SCAN predicts that InBN2 (P-6m2, #187) (cell parameters taken from GaBN2) has a calculated bandgap energy of 0.00 eV.
GFN1-xTB (tight binding) gives karrooite (magnesium dititanate) (Cmcm, #63) (-1% (001) biaxial strain) a calculated bandgap energy of 1.85 eV. In experiments on unstrained MgTi2O5 (Cmcm), the band gap is 3.6 eV (298 K).
HSE06@PBE predicts that Zn8S7Te (P3m1) (+1.2% uniaxial strain along [11-20]) has a calculated bandgap energy of 0.94 eV.
DFT-HSE06 gives AlBN2 (P-3m1, #164) a calculated bandgap energy of 3.42 eV.
PBE+U predicts that Ba2SrTi3O9 (Cmmm, #65) (at 8 GPa) has a calculated bandgap energy of 2.29 eV.
PBE+D3(BJ) gives indium monotelluride (R3m, #160) a calculated bandgap energy of 0.20 eV. Experiment gives InTe (tetragonal TlSe-type, I4/mcm) a band gap of 0.4 eV (77 K, scanning tunnelling spectroscopy).
DFT-HSE06 predicts that Cs2LiPb3I9 (P-3m1, #164) has a calculated bandgap energy of 2.01 eV.
DFT (LDA) predicts that GeSi2C3 (P6_3mc, #186) (cell parameters taken from SnSi2C3) has a calculated bandgap energy of 1.72 eV.
DFT-PBE gives Rb4SeS4 (P-43m) a calculated bandgap energy of 1.47 eV.
HSE06@PBE gives high-temperature clinoenstatite (magnesium metasilicate) (+0.5% (010) biaxial strain) a calculated bandgap energy of 6.37 eV. Experiment gives unstrained MgSiO3 (enstatite, Pbca) a band gap of 8.8 eV (300 K, normal-incidence specular reflectance).
DFT (LDA) predicts that PbSi5C5Sn (P3m1, #156) (at 4 GPa) has a calculated bandgap energy of 0.00 eV.
GW (G₀W₀@LDA) gives TiO2 (P42/nmc) (on the lattice of HfO2) a calculated bandgap energy of 2.96 eV. When unstrained TiO2 (phase not stated) is measured, the band gap is 3.0 eV (bulk).
DFT-PBE gives La2NCl3 (Ibam, #72) ((001) biaxial strain, ε∥ = +1%, ε⊥ = 0) a calculated bandgap energy of 3.42 eV.
optB88-vdW predicts that InGaN2 (P3m1, #156) (-1.5% (11-20) biaxial strain) has a calculated bandgap energy of 0.17 eV. When In0.5Ga0.5N (alloy, wurtzite, P63mc) is measured, the band gap is 1.75 eV (film, 295 K, optical absorption).
DFT-PBEsol predicts that ZrTi3Si3Ge (Pm, #6) ((001) biaxial strain, ε∥ = -4.5%, ε⊥ = 0) has a calculated bandgap energy of 0.00 eV.
WC gives w-BN (P63mc) (+1% biaxial strain in the (10-10) plane) a calculated bandgap energy of 4.98 eV. In experiments on unstrained BN (hexagonal, P63/mmc), the band gap is 6.4 eV (approximate).
B3LYP gives diamond cubic silicon (Fd-3m, #227) a calculated bandgap energy of 1.93 eV. Measurements on Si (Fd-3m) find a band gap of 1.12 eV (cubic, 298 K).
DFT-r2SCAN gives BaCaZr2O6 (P4/mmm, #123) (cell parameters taken from BaSrZr2O6) a calculated bandgap energy of 3.77 eV.
PBE0@PBE gives InPS4 (I-4) a calculated bandgap energy of 4.20 eV. When it is measured, the band gap is 3.44 eV.
HSE06@PBE predicts that CsGaS2-mC16 (C2/c, #15) (-2.4% (001) biaxial strain) has a calculated bandgap energy of 4.10 eV.
DFT-PBE gives Na2LiSc3S6 (P2/m, #10) (remark: doubtful: the gap is so narrow that the bands may be crossed or inverted) a calculated bandgap energy of 0.10 eV.
DFT (LDA) gives MnFePd6 (P4/mmm, #123) (cell parameters taken from MnFeNi6) a calculated bandgap energy of 0.00 eV.
DFT (LDA) predicts that diplatinum silicide (P6_3/mmc, #194) (at 6 GPa) has a calculated bandgap energy of 0.00 eV.
DFT-PBE gives TiGe (R-3m, #166) a calculated bandgap energy of 0.00 eV.